Calculated properties

## Rb5SeCl3 (P-62m)
MACE-MPA-0+D3(BJ) (machine-learned potential) results
volume: 50.4 Å³/atom

## 2H delafossite YCuO2, at 3 GPa
DFT-PBE results
volume: 15.2 Å³/atom

## Sr2IrO4 (strontium iridium oxide) (I4/mmm), at 4.5 GPa
DFT-PBE results
volume: 13.8 Å³/atom
experiment: Sr2IrO4 (I41/acd) at ambient pressure: volume 13.89 Å³/atom (diffraction)

## Ba2PbSnF8 (barium lead tin fluoride) (P4mm)
PBE+D3(BJ) results
volume: 17.6 Å³/atom

## SrCaTi2O6 (strontium calcium titanium oxide) (I-42m), -1.2% biaxial strain in the (001) plane
DFT-PBEsol results
volume: 11.2 Å³/atom

## Zr10Ge7 (zirconium germanide) (P-31m)
PET-OMat-S (machine-learned potential) results
volume: 19.7 Å³/atom

## Hf2TiSiO8 (I-4m2)
DFT-PBE results
volume: 11.7 Å³/atom

## Eu5NiSn3 intermetallic (P63/mcm)
PBE+U results
volume: 32.1 Å³/atom

## MgSrO4 (I422)
DFT-PBEsol results
volume: 11.5 Å³/atom

## GaAl2B3N6 (Cm)
PBE+D3(BJ) results
volume: 8.9 Å³/atom

## KBiTi2O6 (P4/mmm)
DFT-PBE results
volume: 12.1 Å³/atom

## Sc3Ni20B6 (scandium nickel boride) (Fm-3m)
DFT-PBE results
volume: 10.3 Å³/atom

## PdNi3In2 intermetallic (P-6m2)
DFT-PBE results
volume: 16.8 Å³/atom

## LaTaO4 (C2/m)
MACE-MPA-0 (machine-learned potential) results
volume: 17.0 Å³/atom
experiment: LaTaO4 (Cmc21): volume 13.70 Å³/atom (diffraction)

## β-NaS (P63/mmc)
PBE+D3 results
volume: 22.0 Å³/atom
experiment: NaS (R-3m): volume 26.23 Å³/atom (diffraction)

## CoPtSi2 (cobalt platinum silicide) (P21)
DFT-PBE results
volume: 12.8 Å³/atom